{"compound": "silver difluoride (AgF₂)", "system": "2D sheet", "method": "r²SCAN", "vacuum work function [eV]": 7.24}
{"compound": "TiSi₃Ge₄", "space_group": "P-43m", "method": "LDA", "heat of formation [eV/atom]": 0.25}
{"compound": "CuAu-type InGaAs₂", "system": "(001) biaxial strain, ε = +0.8%", "method": "r²SCAN", "out-of-plane strain ε_⊥ for the (001) orientation [%]": -0.776}
{"compound": "La₃AlO₆", "space_group": "R-3", "method": "SevenNet-0 (machine-learned potential)", "C44 [GPa]": 33.07, "VRH Poisson's ratio": 0.357, "longitudinal wave velocity of the polycrystalline aggregate [km s⁻¹]": 5.386, "isotropic aggregate V_S [km s⁻¹]": 2.540, "elastic-constant Debye temperature T_D [K]": 341.2}
{"compound": "CdZnSeS", "space_group": "Pmm2", "system": "-1% biaxial strain in the (001) plane", "method": "Stillinger-Weber (force field)", "strain energy [meV atom⁻¹]": 1.633, "mean in-plane normal stress in the tension-positive convention [GPa]": -1.103}
{"compound": "Cu3Au-type MnZn₃", "experiment": "MnZn3 (α): ordered moment 2.5 μB (for Mn, neutron diffraction)", "method": "PBEsol", "remark": "not the ground state", "D(E) averaged from about 0.2 eV below to about 0.2 eV above E_F [states/eV per atom]": 0.547, "average Fermi velocity [10⁵ m/s]": 4.835, "spin polarization near the Fermi level [%]": -15.53, "max. atomic spin moment m_s [Bohr magnetons]": 2.636}
{"compound": "Ba₂La₂Ni₄O₁₁", "space_group": "Cmmm", "method": "PBE+U", "a-axis lattice constant [Å]": 7.979, "lattice parameter b [Å]": 15.58, "c [Å]": 3.920}
{"compound": "hexagonal cadmium telluride", "system": "at a pressure of 0.5 GPa", "experiment": "CdTe (F-43m) at ambient pressure: volume 34.01 Å³/atom (diffraction)", "method": "Stillinger-Weber (force field)", "V/N [Å^3/atom]": 33.8}
{"compound": "B1 aluminum arsenide", "experiment": "AlAs (F-43m): volume 22.67 Å³/atom (diffraction)", "method": "PBEsol", "V/N [Å^3/atom]": 18.1}
{"compound": "HfSiGe₂", "space_group": "P3m1", "method": "PET-MAD-S 1.6 (machine-learned potential)", "V/N [Å^3/atom]": 24.6}
{"compound": "ScYBiAlO6", "space_group": "R3", "method": "PBE", "density [g/cm^3]": 6.072, "average nearest-neighbor distance [Å]": 2.050, "a-axis lattice constant [Å]": 5.573, "c [Å]": 14.21, "average Y-site bond length (6 nearest neighbors) [Å]": 2.270}
{"compound": "CdZnS₂", "space_group": "P3m1", "method": "PBE", "calculated minimum direct band gap [eV]": 1.317}